When ScGaAl6N8 [C2/m] is calculated with GGA-PBEsol, the electron effective mass is 0.64 m_e.
When InScZnO4 [R3m] is calculated with RPBE, the electron effective mass is 0.29 m_e.
When Mg2CdZn2O5 [R3m] (uniaxial ε_[0001] = +3%, ε⊥ = 0) is calculated with GGA-PBEsol, the electron effective mass is 0.18 m_e.
When wurtzite boron nitride (-1.2% [1-100] uniaxial strain) is calculated with GFN1-xTB (tight binding), the electron effective mass is 1.25 m_e.
We ran GGA-PBEsol on AlBN2 [P-4m2] (-1% isotropic strain within the (100) plane) and found that its electron effective mass is 0.42 m_e.
When a 2D slab of ordered WSe1.5S0.5 (both in-plane lattice constants changed by +0.5%) is calculated with GGA-PBEsol, the electron effective mass is 0.37 m_e.
We ran GGA-PBEsol on Y2O3 (yttria) [P-421c] (+2.4% isotropic strain within the (110) plane) and found that its electron effective mass is 0.51 m_e.
When beta-lutetium pyrosilicate is calculated with GGA-PBE, the electron effective mass is 0.46 m_e.
When α-silicon nitride [P31c] (+2.4% (10-10) biaxial strain, out-of-plane dimension fixed) is calculated with GGA-PBE, the electron effective mass is 0.39 m_e. Experiment gives Si3N4 (amorphous) an electron mass of 0.5 m_e (film, approximate value).
When zinc aluminate spinel [Fd-3m] (+2.4% isotropic strain within the (001) plane) is calculated with PBEsol+U, the electron effective mass is 0.34 m_e.
When cubic STO is calculated with mBJ, the electron effective mass is 0.75 m_e. In experiments on SrTiO3 (Pm-3m), the electron mass is 1.8 mₑ (roughly, a density-of-states mass, at light doping, below 9 K, from the electronic specific heat, on Nb-doped single crystals).
We ran optB88-vdW on Mg4ZrN4 [P-43m] (+1.5% (001) biaxial strain, out-of-plane dimension fixed) and found that its electron effective mass is 0.35 m_e.
We ran r²SCAN on CdZn3SSe3 [R3m] (uniaxial ε_[1-100] = +2%, ε⊥ = 0) and found that its electron effective mass is 0.13 m_e.
When GeSn2N4 [P21/m] is calculated with GGA-PBE, the electron effective mass is 0.11 m_e.
We ran LDA (VWN) on Hf2SnO6 [P-3m1] and found that its electron effective mass is 0.60 m_e.
We ran r²SCAN+rVV10 on PbTeO3 (lead tellurite) [P21/m] (-2% [010] uniaxial strain) and found that its electron effective mass is 1.66 m_e.
When SiZrO4 [R-3m] is calculated with GGA-PBEsol (remark: doubtful), the electron effective mass is 1.07 m_e.
We ran PBE+D3(BJ) on Ga7AlP3As5 [Cm] and found that its electron effective mass is 0.06 m_e.
We ran PBE+D3(BJ) on Li2GeTeO6 [R3] and found that its electron effective mass is 0.53 m_e.
When ordered Mg0.75Zn0.25O [C2/m] (-3.6% isotropic strain within the (001) plane) is calculated with vdW-DF-C09, the electron effective mass is 0.32 m_e.
We ran r²SCAN+rVV10 on Ge2SeTe [Pmn21] (+3.38% shear strain between [001] and [010]) and found that its electron effective mass is 0.35 m_e.
When InAuS3 [Cc] (+1.5% isotropic strain within the (001) plane) is calculated with GGA-PBEsol, the electron effective mass is 0.74 m_e.
We ran vdW-DF on SrAl2TiO6 [R32] (at 1.5 GPa) and found that its electron effective mass is 1.35 m_e.
When ordered W0.25Mo0.75Te2 [Imm2] (+2% isotropic strain within the (010) plane) is calculated with r²SCAN+rVV10, the electron effective mass is 0.78 m_e.
We ran DFT-LDA on WMoSe2Te2 [P-6m2] (+1.5% (0001) biaxial strain, out-of-plane dimension fixed) (remark: doubtful: the gap is so narrow that the bands may be inverted) and found that its electron effective mass is 0.64 m_e.
When InAsO4 (indium arsenate) [P3121] is calculated with PBE+D3(BJ), the electron effective mass is 0.38 m_e.
We ran GGA-PBE on SrHfTa2O8 [Cm] (-0.75% isotropic strain within the (001) plane) and found that its electron effective mass is 0.98 m_e.
We ran GGA-PBEsol on ordered Ge0.25Si0.75O2 [P3] (uniaxial ε_[0001] = +1.6%, ε⊥ = 0) and found that its electron effective mass is 0.63 m_e.
When CsScCl4 [P42/nmc] (+1% biaxial strain in the (001) plane) is calculated with GGA-PBEsol (remark: doubtful), the electron effective mass is 3.76 m_e.
We ran r²SCAN+rVV10 on Al5BN6 [R3] and found that its electron effective mass is 0.35 m_e.
We ran SCAN on ordered Sn0.5Ge0.5Se [Pmn21] (-0.8% isotropic strain within the (010) plane) and found that its electron effective mass is 0.22 m_e.
When PbAl2B2O7 [R32] is calculated with r²SCAN, the electron effective mass is 1.66 m_e.